First-principles data

When ordered Sr0.5Ca0.5SnO3 (No. 121) is calculated with DFT-PBEsol, the volume is 12.9 Å³ per atom. When a sheet of WSeTe is calculated with DFT-r2SCAN (remark: without LO-TO splitting), the top optical phonon is 282 cm⁻¹. When CeNiSn (P63/mmc) (at 1.5 GPa) is calculated with DFT-r2SCAN, the volume is 21.6 Å³ per atom. As measured, CeNiSn (Pnma) at ambient pressure has a volume of 21.77 Å³/atom (diffraction). When Rb2SnCl6 (rubidium hexachlorostannate(IV)) (No. 128) is calculated with PBE0, the computed band gap is 4.58 eV. In experiments on Rb2SnCl6 (Fm-3m), the optical gap is 4.42 eV (powder, diffuse reflectance).